Q: What does SevenNet-0 (machine-learned potential) give for the Na-Ag-Sn compound NaAg4Sn2 (R-3m) (remark: without LO-TO splitting)?
A: The highest zone-center phonon is 169 cm-1.

Q: What does rev-vdW-DF2 give for H2NiO2 (P-3m1) (at 0.5 GPa) (remark: without LO-TO splitting)?
A: The highest zone-center phonon is 3594 cm-1.
As measured, H2NiO2 (P-3m1) at ambient pressure has a highest zone-centre phonon of 3639 cm⁻¹ (powder, 295 K, infrared absorption).

Q: What does SevenNet-0 (machine-learned potential) give for LaH2F (P6/mmm) (uniaxially strained by +1.6% along [11-20], zero transverse strain) (remark: without LO-TO splitting)?
A: The highest zone-center phonon is 1166 cm-1.

Q: What does SevenNet-l3i5 (machine-learned potential) give for cerium hexaboride (CeB6) (Pm-3m) (-0.5% uniaxial deformation along [111]) (remark: without LO-TO splitting)?
A: The highest zone-center phonon is 1368 cm-1.
As measured, unstrained CeB6 (Pm-3m) has a highest zone-centre phonon of 1271 cm⁻¹ (single crystal, 300 K, Raman scattering).

Task: estimate the PET-OMAD-S (machine-learned potential) result for the tin lead germanide SnPbGe2 (P3m1) (remark: without LO-TO splitting).
Answer: highest zone-center phonon 210 cm-1

Q: What does r²SCAN+D3(BJ) give for VOCl (Pmmn) (+2.25% biaxial strain in the (001) plane) (remark: without LO-TO splitting)?
A: The highest zone-center phonon is 530 cm-1.

Q: What does PET-OMAD-S+D3(BJ) (machine-learned potential) give for SbAlSe2Te (R3m) (remark: without LO-TO splitting)?
A: The highest zone-center phonon is 300 cm-1.

Task: estimate the PET-OMat-S (machine-learned potential) result for the cobalt nickel germanide Co3Ni4Ge4 (P3m1) (remark: without LO-TO splitting).
Answer: highest zone-center phonon 313 cm-1

Task: estimate the PET-MAD-S 1.6 (machine-learned potential) result for ordered Cs0.5Rb0.5Cl0.75Br0.25 (P4mm) (remark: without LO-TO splitting).
Answer: highest zone-center phonon 142 cm-1

Q: What does DFT-PBE give for Hg2AsCl (P3m1) (remark: without LO-TO splitting)?
A: The highest zone-center phonon is 181 cm-1.

Q: What does MACE-MPA-0 (machine-learned potential) give for Ta3SiGe4 (P-43m) (remark: without LO-TO splitting)?
A: The highest zone-center phonon is 219 cm-1.

Q: What does MACE-MPA-0 (machine-learned potential) give for the manganese nickel nitride Mn2Ni2N (Cmmm) (remark: without LO-TO splitting)?
A: The highest zone-center phonon is 510 cm-1.

Task: estimate the MACE-MPA-0 (machine-learned potential) result for ordered InP0.5Sb0.5 (P3m1) (remark: without LO-TO splitting).
Answer: highest zone-center phonon 283 cm-1

Q: What does MACE-MPA-0+D3(BJ) (machine-learned potential) give for ordered SnS1.6Se0.4 (P3m1) (remark: without LO-TO splitting)?
A: The highest zone-center phonon is 347 cm-1.

Task: estimate the DFT (LDA) result for ordered W0.5Mo0.5 (Cmmm) (remark: without LO-TO splitting).
Answer: highest zone-center phonon 257 cm-1

Task: estimate the DFT-PBE result for a two-dimensional (2D) nanosheet of lead iodide (PbI2) (remark: without LO-TO splitting).
Answer: highest zone-center phonon 115 cm-1

Task: estimate the DFT-PBEsol result for BaH2 (Pnma) (remark: without LO-TO splitting).
Answer: highest zone-center phonon 968 cm-1

Task: estimate the GFN1-xTB (tight binding) result for ordered GaAs0.75P0.25 (P-43m) (remark: without LO-TO splitting).
Answer: highest zone-center phonon 289 cm-1

Task: estimate the SevenNet-0 (machine-learned potential) result for the Na-Mg-Pt compound NaMgPt4 (P-6) (remark: without LO-TO splitting).
Answer: highest zone-center phonon 263 cm-1

Q: What does DFT-PBE give for C11b Cr2Al (uniaxially strained by +2% along [110], zero transverse strain) (remark: without LO-TO splitting)?
A: The highest zone-center phonon is 372 cm-1.

Task: estimate the DFT-PBEsol result for ordered Cd0.5Zn0.5S (P3m1) (remark: without LO-TO splitting).
Answer: highest zone-center phonon 326 cm-1

Q: What does SevenNet-l3i5 (machine-learned potential) give for Fe2PBr (R3m) (remark: without LO-TO splitting)?
A: The highest zone-center phonon is 465 cm-1.

Q: What does DFT-PBEsol give for ordered HfGe0.5Sn0.5 (R3m) (remark: without LO-TO splitting)?
A: The highest zone-center phonon is 221 cm-1.

Q: What does PBEsol+D3(BJ) give for selenium (Se) (P3121) (+3% equibiaxial strain in (0001)) (remark: without LO-TO splitting)?
A: The highest zone-center phonon is 204 cm-1.
In experiments on unstrained Se (trigonal, P3121), the highest zone-centre phonon is 237 cm⁻¹ (A1 Raman).